DFT results

vdW-DF2 run on Bi2SbS [No. 166] finished: lowest optical phonon at the zone centre (negative if imaginary) = -75.51 cm⁻¹
HSE06 run on Sr5BaSSe3Te2 [No. 8] (remark: doubtful: it includes the strain energy of another functional's geometry) finished: energy of mixing from Ba6SSe3Te2 and Sr6SSe3Te2 in the C2/m structure = 1.353 meV/atom
PET-OMat-S (machine-learned potential) run on WTa3Hf4Si4 [No. 121] finished: volume = 17.7 Å³/atom
rVV10 run on mercurous nitrite (HgNO2) [No. 14], under 3 GPa finished: lowest optical phonon at the zone centre (negative if imaginary) = 26.56 cm⁻¹
r2SCAN+rVV10 run on ScCoFeGe2 [I-4m2], -2.25% biaxial strain in the (001) plane finished: volume = 14.2 Å³/atom
r²SCAN run on Ag2SrSiSTe3 [No. 8] finished: energy of formation = -0.67 eV/atom
PBEsol run on Co7Mn [No. 225] (remark: without LO-TO splitting) finished: top optical phonon = 284 cm-1
HISS run on BaAg2Si2 [I4/mmm] finished: density of states within about 0.2 eV of the Fermi level = 0.305 states/eV per atom
vdW-DF-cx run on NbW3Se7Te [P3m1] finished: calculated band gap = 0.00 eV
MS2 run on zinc telluride (ZnTe) finished: volume = 27.8 Å³/atom; vs observed: volume = 28.08 Å³/atom (diffraction)
r²SCAN run on ZrPd2Cu [I4/mmm], on the lattice of ZrPd2Au finished: resistivity times mean free path, ρλ (in the basal plane) = 14.25 10⁻¹⁶ Ω m², resistivity times mean free path, ρλ (along c) = 15.22 10⁻¹⁶ Ω m²
r²SCAN run on Sn2CdPbSe4 [No. 47], sheared by +1.12% between the [100] and [010] axes finished: lowest optical phonon at the zone centre (negative if imaginary) = -50.31 cm⁻¹
r²SCAN run on PtIr2Sc4 [No. 166] finished: resistivity from phonons at 300 K (in the basal plane) = 15.56 μΩ cm, resistivity from phonons at 300 K (along c) = 16.01 μΩ cm, electron-phonon coupling constant λ = 0.234, electrons' mean free path at 300 K = 9.926 nm
HSE06 run on ruthenium (Ru) [No. 63] finished: density of states within about 0.4 eV of the Fermi level = 0.635 states/eV per atom
r2SCAN+rVV10 run on MnSr2I6 [No. 162] finished: volume = 41.7 Å³/atom
PBEsol run on VNb3Ta [No. 8] finished: density of states within about 0.4 eV of the Fermi level = 1.427 states/eV per atom, shear modulus (Hill average) = 35.63 GPa, Young's modulus (Hill average) = 100.5 GPa, highest zone-centre vibration of the computed cell = 204.1 cm⁻¹, energy of mixing from TaNb4 and TaV4 in the I4/m structure = 33.30 meV/atom, Poisson's ratio (Hill average) = 0.411
rev-vdW-DF2 run on CdPb3Se2Te2 [No. 160] finished: hole mass (harmonic mean over directions) = 0.237 m_e
PBEsol run on Ba3SeO6 [No. 148] (remark: without LO-TO splitting) finished: top optical phonon = 679 cm-1
r²SCAN run on CuNi2Ta [No. 47], at the lattice parameters of TaPt2Cu finished: mean distance to the nearest neighbour = 2.738 Å, mean distance from the Ni site to its 12 nearest neighbours = 2.760 Å
r²SCAN run on LaCoNiP2 [I-4m2], -1% biaxial strain in the (001) plane (remark: without LO-TO splitting) finished: top optical phonon = 365 cm-1
PBEsol run on Zn2Pt2Ba [No. 139] finished: volume = 20.3 Å³/atom
PET-OMat-S (machine-learned potential) run on GaSc3N4 [No. 47], +0.8% (010) biaxial strain finished: volume = 11.3 Å³/atom
PET-OMat-S (machine-learned potential) run on Cu2WTa [No. 6] finished: energy of formation = 0.17 eV/atom
PBEsol run on RhTaNb2 [No. 123] finished: volume = 16.6 Å³/atom
rigid-ion Morse (force field) run on Li2BaSiO4 [I-42m] (remark: without LO-TO splitting) finished: top optical phonon = 842 cm-1
r²SCAN run on AlZnBSe4 [No. 82], at the lattice parameters of ZnAlBS4 finished: lowest optical phonon at the zone centre (negative if imaginary) = 92.55 cm⁻¹, mean electronic relative permittivity = 6.614, long-wavelength refractive index (mean over directions) = 2.572, birefringence (extraordinary less ordinary index) = -0.043
mBEEF run on AlAuHf [No. 38] (remark: doubtful: the cells may differ in a second way, such as a distortion that only some of them made, so their differences needn't come from the stated change) finished: density of states within about 0.4 eV of the Fermi level = 0.503 states/eV per atom
RPA@PBEsol run on Pd2ZrCa [No. 123] (remark: doubtful: it includes the strain energy of another functional's geometry) finished: energy of formation = -0.67 eV/atom
PET-OMat-S+D3(BJ) (machine-learned potential) run on Sr2LuPO6 [Fm-3m], started as Fm-3m finished: volume = 11.7 Å³/atom
PET-MAD-S 1.6 (machine-learned potential) run on ZnCuIrSr [No. 160], uniaxial [1-100] strain of -1% finished: lowest optical phonon at the zone centre (negative if imaginary) = 64.83 cm⁻¹
HSE06 run on PtIrTi4 [No. 123] finished: energy of formation = -0.82 eV/atom
r2SCAN+D3(BJ) run on Ba4Se3Te [No. 139], uniaxial [110] strain of +1% finished: lowest optical phonon at the zone centre (negative if imaginary) = 48.02 cm⁻¹, mean electronic relative permittivity = 4.943, long-wavelength refractive index (mean over directions) = 2.223